## Ta4GaSi (space group I422, tetragonal)
DFT-r2SCAN results
calculated band gap: 0.00 eV

## silver(I) sulfate (space group Fd-3m, cubic)
DD-r²SCANH with spin-orbit coupling results
calculated band gap: 4.01 eV
measured: Ag2SO4 (Fddd): optical gap 3.86 eV (at room temperature, by diffuse reflectance, on a polycrystalline sample)